Computed values

TaRu [P4/mmm] by DFT-PBEsol → average volume per atom 15.5 Å³/atom; vs expt.: volume = 15.37 Å³/atom (diffraction)
GaInN₂ [P3m1] by DFT-PBEsol → average volume per atom 13.4 Å³/atom
Tl₂CO [P3m1] by DFT (LDA) → average volume per atom 17.7 Å³/atom
RuZrHf₂N₄ [Pmmm] by DFT-PBE → average volume per atom 11.4 Å³/atom
NbCu2 [P6422], at 1.5 GPa by PET-MAD-S 1.6 (machine-learned potential) → average volume per atom 14.0 Å³/atom
Cu₃Co [Cmmm] by DFT-PBEsol → average volume per atom 11.1 Å³/atom
Al₃GaAs₄ [R3m] by PET-MAD-S 1.6 (machine-learned potential) → average volume per atom 22.9 Å³/atom
t-zirconia, under biaxial strain of -1.5% in the (100) plane by DFT-PBE → average volume per atom 11.3 Å³/atom; vs expt.: unstrained ZrO2 (P42/nmc): volume = 11.16 Å³/atom (diffraction)